First-principles data

vdW-DF3-opt2 predicts that CsInTe2 (space group C2/c, #15) has a volume per atom of 42.8 Å3/atom. In the lab, CsInTe2 (C2/c) shows a volume of 42.56 Å³/atom (293 K, diffraction). LAK predicts that double perovskite Cs2NaFeCl6 has a spin moment of iron of 4.08 Bohr magnetons. Experimentally, it has an ordered moment of 3.4 μB (for Fe, 1.5 K, neutron powder diffraction). BLYP predicts that double perovskite Ba2MgWO6 (space group Fm-3m, #225) (remark: the highest of several) has a wavenumber of the LO mode at the zone centre of 651 cm-1. AFQMC predicts that InF3 (space group R-3c, #167) (on the r2SCAN structure) has a cohesive energy E_coh of 4.04 eV atom⁻¹. As measured, it has a cohesive energy of 4.31 eV per atom (heats of formation). PBE+D3 gives GaCl3 (space group C2/m, #12) a computed minimum direct band gap of 4.03 eV. DFT (PBE) predicts that alpha-CuN3 has an enthalpy of formation of 0.58 eV atom⁻¹. In the lab, it shows a formation enthalpy of 280.3 kJ/mol (298.15 K). B3LYP predicts that Ba6Ge25 (space group P4132) has an enthalpy of formation of -0.25 eV atom⁻¹. SCAN gives CsCl-type LaAg (space group Pm-3m) a B_0 of 59 GPa. In the lab, it shows a bulk modulus of 48.9 GPa (270 K, from measured elastic constants). DD-r2SCANH with spin-orbit coupling predicts that Ba6Al4(B6O13)(B6O14)(BO3)2 (space group P-1, #2) (on the r2SCAN structure) has a computed minimum direct band gap of 8.36 eV. AM05 gives ErAu2 (space group I4/mmm, #139) a volume per atom of 19.6 Å3/atom. Experiment gives it a volume of 19.94 Å³/atom (diffraction). optB86b-vdW predicts that Ba2YInTe5 (space group Cmc21, #36) has a lattice parameter a of 4.541 angstrom, a unit cell dimension b of 20.144 angstrom and a c of 14.095 angstrom. As measured, it has a = 4.514, b = 20.087, c = 14.093 Å (153 K, diffraction, on the paper's own axes). AM05 gives W5B21 (space group P63/m, #176) an isotropic modulus of rigidity of 254 GPa, a polycrystalline elastic modulus E of 593 GPa and a Poisson's ratio of a randomly oriented polycrystal of 0.169.